We ran DFT (PBEsol) on CdZnO2 (P3m1) and found that its volume per atom is 13.9 Å³ per atom.

When hexagonal Ru-Ir compound RuIr (P6̄m2) is calculated with PET-OMat-S (machine-learned potential), the volume per atom is 14.1 Å³ per atom.

When tetragonal VHfZrNbO₈ (I4̄) is calculated with r2SCAN+D3(BJ), the volume per atom is 10.7 Å³ per atom.

We ran PET-OMat-S (machine-learned potential) on Li2Pt7Pd7 (C2) (+0.5% biaxial strain in the (001) plane) and found that its volume per atom is 15.1 Å³ per atom.

We ran DFT (PBEsol) on B2 AuCd (Pm3̄m) and found that its volume per atom is 18.3 Å³ per atom. In the lab, it shows a volume of 18.30 Å³/atom (diffraction).

When LN-type zinc metastannate is calculated with DFT (PBEsol), the volume per atom is 11.3 Å³ per atom.

We ran revPBE on orthorhombic Ag-Cu-Ga-Sn compound Ag₅CuGaSn (Pmm2) (P = 5 GPa) and found that its volume per atom is 17.4 Å³ per atom.

We ran SevenNet-0+D3(BJ) (machine-learned potential) on orthorhombic gold bismuth chloride (AuBiCl₄) (Cmmm) (P = 1.5 GPa) and found that its volume per atom is 27.8 Å³ per atom.

We ran optB86b-vdW on rhombohedral ordered Bi₂S₁.₅Te₁.₅ (R3m) and found that its volume per atom is 30.0 Å³ per atom.

We ran DFT (PBEsol) on IrAl3 (C2/m) and found that its volume per atom is 14.5 Å³ per atom.

When Nb3Mo3Co7 (R3m) (+2% uniaxial strain along [0001]) is calculated with DFT (PBE), the volume per atom is 13.3 Å³ per atom.

We ran MACE-MPA-0 (machine-learned potential) on SnSi4Ge11 (Pm) (-1% biaxial strain in the (010) plane) and found that its volume per atom is 23.0 Å³ per atom.

We ran DFT (PBEsol) on orthorhombic hafnium zirconium vanadium sulfide (HfZr₂VS₈) (Amm2) and found that its volume per atom is 22.5 Å³ per atom.

We ran PET-MAD-S 1.6 (machine-learned potential) on monoclinic ordered Ga₀.₅Al₀.₅As (Cm) (P3m1 ordering) and found that its volume per atom is 22.9 Å³ per atom.

We ran DFT (PBEsol) on tetragonal Zr₄CAs₄ (I4/mmm) ((001) in-plane biaxial strain of -2.4%) and found that its volume per atom is 25.4 Å³ per atom.

When ZnCdSeTe (Pmm2) is calculated with PBE+D3(BJ), the volume per atom is 28.1 Å³ per atom.

We ran r2SCAN meta-GGA on monoclinic titanium iridium nickel silicide (Ti₂IrNiSi₂) (P2₁/m) (-0.75% axial strain in the [001] direction) and found that its volume per atom is 13.7 Å³ per atom.

When trirutile-type lithium hexafluorotitanate (-0.5% axial strain in the [100] direction) is calculated with SevenNet-l3i5 (machine-learned potential), the volume per atom is 11.2 Å³ per atom. Experiment gives unstrained Li2TiF6 (P42/mnm) a volume of 10.64 Å³/atom (diffraction).

We ran PET-OMAD-S (machine-learned potential) on trigonal GaB₃As₂Sb₂ (P3m1) and found that its volume per atom is 17.9 Å³ per atom.

When Ge5SiN8 (F-43m) is calculated with PET-OMat-S (machine-learned potential), the volume per atom is 9.9 Å³ per atom.

We ran LAK on cubic ordered Ba₀.₅Sr₀.₅Hf₀.₅Zr₀.₅O₃ (F4̄3m) and found that its volume per atom is 14.7 Å³ per atom.

We ran r2SCAN+D3(BJ) on rhombohedral ordered GaAs₀.₄Sb₀.₆ (R3m) (+3% axial strain in the [0001] direction) and found that its volume per atom is 26.5 Å³ per atom.

We ran DFT (PBE) on cubic strontium hafnate (Pm3̄m) and found that its volume per atom is 14.2 Å³ per atom.

When monoclinic copper(II) pyroarsenate (Cu₂As₂O₇) (C2) ((100) in-plane biaxial strain of -1%) is calculated with SevenNet-l3i5 (machine-learned potential) (remark: not the ground state), the volume per atom is 13.0 Å³ per atom. Measurements on unstrained Cu2As2O7 (C2/c) find a volume of 12.40 Å³/atom (293 K, diffraction).